With AM05, we obtain for AlBr3 (P21/c) (remark: it relaxed far from the starting structure) a volume of 112.3 Å³/atom. Experimentally, it has a volume of 33.86 Å³/atom (diffraction).
With r2SCAN+D3, we obtain for SmScO3 (Pnma) an isotropic shear modulus of 91.1 GPa, an isotropic Young's modulus of 234 GPa, an isotropic Poisson's ratio of 0.285, an elastic constant C11 of 318 GPa, an elastic constant C12 of 124 GPa and an elastic constant C13 of 136 GPa.
Calculations on monoclinic TaNi₃ (at the r2SCAN geometry) with RPA yield a cohesive energy of 5.53 eV per atom.
With GGA-PBEsol, we obtain for CsCl-type TiOs a volume of 14.3 Å³/atom. In experiments on it, the volume is 14.61 Å³/atom (diffraction).
With r²SCAN, we obtain for europium oxysulfate (C2/c) a lattice constant a of 13.848 Å, a lattice constant b of 4.180 Å, a lattice constant c of 8.112 Å and a cell angle β of 107.45 degrees.
Calculations on Rb(H₂SeO₃)(HSeO₃) (P2₁2₁2₁) (at the r2SCAN geometry) with HLE17 yield a calculated band gap of 4.74 eV. When Rb(H2SeO3)(HSeO3) (P212121) is measured, the optical gap is 4.84 eV (single crystal, 293 K, optical absorption edge).
With PBE0, we obtain for alpha-BIBO (C2) an isotropic shear modulus of 28.8 GPa, an isotropic Young's modulus of 73.0 GPa, an isotropic Poisson's ratio of 0.268, an elastic constant C11 of 186 GPa, an elastic constant C12 of 70.0 GPa and an elastic constant C13 of 62.7 GPa.
Calculations on B20 CoSi (P213) with GGA-PBE yield a net magnetic moment of 0.00 μB/atom.
Calculations on tetragonal ADA (monoammonium arsenate) with r2SCAN0 (remark: of the electrons alone, at long wavelengths) yield a refractive index of 1.53 and a birefringence of 0.0757. As measured, NH6AsO4 (I-42d) has a refractive index of 1.5583 (at 1000 nm, in the basal plane).
With DD-RSH-CAM with r2SCAN's spin-orbit coupling, we obtain for Bi2I4O13 (P212121) (on the r2SCAN structure) a calculated band gap of 5.14 eV.
With vdW-DF-cx, we obtain for trigonal strontium digermanide a formation energy of -0.57 eV/atom.
With r²SCAN, we obtain for half-Heusler TiNiSb a lattice constant a of 5.917 Å. Experiment gives it a = 5.878 Å (diffraction).
With HSE, we obtain for Ta₄AlC₃ MAX phase an elastic constant C33 of 401 GPa, an elastic constant C44 of 189 GPa and an elastic constant C66 of 161 GPa.
With PBEsol, harmonic, on the crystal relaxed again in that, we obtain for beryllium (P6₃/mmc) (remark: the same as without the splitting, since it has no polar mode) a highest phonon at Γ with LO-TO splitting of 698 cm⁻¹.
With RPBE, we obtain for BaSn₅ (P6/mmm) a longitudinal speed of sound of 2.77 km/s, a transverse speed of sound of 1.42 km/s and a Debye temperature of 147 K. As measured, BaSn5 (P6/mmm) has a Debye temperature of 182 K (roughly, from the low-temperature heat capacity, on a single crystal).
Calculations on LaAgSb₂ (P4/nmm) with LDA yield a volume of 24.9 Å³/atom.
Calculations on chalcopyrite silver gallium disulfide (I4̄2d) with optB86b-vdW yield a lattice constant a of 5.750 Å and a lattice constant c of 10.445 Å. Experiment gives it a = 5.743, c = 10.26 Å (diffraction).
With r2SCAN+D3, we obtain for stibnite Sb2S3 (Pnma) a calculated least direct gap of 1.62 eV. Measurements on it find a smallest direct gap of 1.72 eV (single crystal, optical absorption).
Calculations on chalcopyrite CGSe (I4̄2d) with BEEF-vdW yield a bulk modulus of 54 GPa. Experiment gives it a bulk modulus of 71 GPa (chalcopyrite).
With r²SCAN, we obtain for Ni3TeO6 (R3) (remark: in its own antiferromagnetic order) a net magnetic moment of 0.00 μB/atom.
With r²SCAN, we obtain for caesium thiocyanate (Pnma) a calculated least direct gap of 4.77 eV.
With r2SCANh, we obtain for orthorhombic silver metaniobate (Pbcm) a lattice constant a of 5.563 Å, a lattice constant b of 5.630 Å and a lattice constant c of 15.545 Å. Measurements on it find a = 5.546, b = 5.603, c = 15.636 Å (292 K, diffraction, on the paper's own axes).
Calculations on tetragonal barium dioxide (I4/mmm) (using the r2SCAN-rVV10 relaxed structure) with r²SCAN yield an electronic permittivity of 3.38.
With an optimally tuned hybrid with spin-orbit coupling, we obtain for orthorhombic Ba2SiO4 (Pnma) (on the r2SCAN structure) a calculated band gap of 7.69 eV.
Calculations on θ-Fe₄Al₁₃ (C2/m) with revTPSS yield a spin moment of Fe of 0.00 μB.
With vdW-DF3-opt2, we obtain for Ti₂InC (P6₃/mmc) (remark: without LO-TO splitting) a highest zone-center phonon frequency of 638 cm-1.
With PBE+D3, we obtain for rock salt calcium monosulfide a calculated band gap of 2.29 eV. Measurements on it find a band gap of 4.43 eV (NaCl structure, 2 K, indirect, X-Gamma).
Calculations on ErPdBi (F4̄3m) with optB86b-vdW yield a bulk modulus of 88 GPa.
With vdW-DF-cx, we obtain for CsTmZnTe₃ (Cmcm) a volume of 34.3 Å³/atom. Measurements on it find a volume of 34.86 Å³/atom (153 K, diffraction).
With DD-RSH-CAM, we obtain for empressite (AgTe) (at the r2SCAN geometry) a calculated least direct gap of 0.81 eV. In experiments on it, the band gap is 0.73 eV (orthorhombic).
With r2SCAN0, we obtain for cubic scandium sesquioxide (Ia3̄) a volume of 11.8 Å³/atom. In experiments on it, the volume is 11.92 Å³/atom (diffraction).
With HSE06+D3, we obtain for B1 strontium monoxide an isotropic shear modulus of 64.2 GPa, an isotropic Young's modulus of 159 GPa, an isotropic Poisson's ratio of 0.239, an elastic constant C11 of 205 GPa, an elastic constant C12 of 50.1 GPa and an elastic constant C13 of 50.1 GPa. Experiment gives it a shear modulus of 58.7 GPa, a Young's modulus of 143 GPa (cubic, polycrystal, 293 K), a Poisson's ratio of 0.21, a C11 of 170 GPa (rocksalt) and a C12 of 45 GPa.